DFT results

tetragonal MoTiN2 (P4/mmm) by PET-OMat-S (machine-learned potential) → B0 280 GPa
2H-aluminium nitride, (0001) in-plane biaxial strain of +1.5%, no out-of-plane cell relaxation by MEAM (force field) → E(ε) − E(0) 7.586 meV/atom, average in-plane normal stress (+ tensile, − compressive) 7.394 GPa
Al2CTe (R3m) by PBEsol → B0 65 GPa
monoclinic In3Ga5N8 (Pm), (001)-plane biaxial strain: +1% by GFN1-xTB (tight binding) → E(ε) − E(0) 1.546 meV/atom, average in-plane normal stress (+ tensile, − compressive) 1.676 GPa
TaNbW2 (P2/m) by PBEsol → a 2.786 Å, b lattice parameter 4.522 Å, lattice parameter c 5.307 Å, crystallographic density Dx 16.17 g/cm^3, mean nearest-neighbour (NN) spacing 2.770 Å, angle between the a and c axes of the conventional cell 99.98 °
monoclinic HfZrTi2S8 (Pm) by PBEsol → heat of formation -1.41 eV atom⁻¹
hexagonal carborundum (SiC) (P6_3/mmc), under 8 GPa pressure by GFN1-xTB (tight binding) (remark: doubtful: it relaxed to a cell whose proportions differ from the given one's by over 8%; without LO-TO splitting) → highest Γ-point phonon frequency 934 cm-1; vs expt.: SiC (3-layer polytype, F-43m) at ambient pressure: highest zone-centre phonon = 795 cm⁻¹ (Raman)
trigonal InAlP2 (P3m1) by MACE-MPA-0 (machine-learned potential) → B0 78 GPa
monoclinic FeCoB2 (P2_1/m) by PBEsol → net spin moment 0.25 μB per atom
orthorhombic Al2SiO5 (Cmcm) by HSE06@PBE → theoretical min. direct gap 7.656 eV; vs expt.: Al2SiO5 (Pnma): band gap = 9.1 eV (single crystal, XPS valence edge plus core-level electron energy loss onset)
rhombohedral Sc3Al2N5 (R-3m), (0001)-plane biaxial strain: +2.4% by PET-OMat-S+D3(BJ) (machine-learned potential) → atomic volume 10.4 Å^3/atom
rhombohedral GeCdZn4O6 (R3) by CHGNet 0.3.0 (machine-learned potential) → atomic volume 13.3 Å^3/atom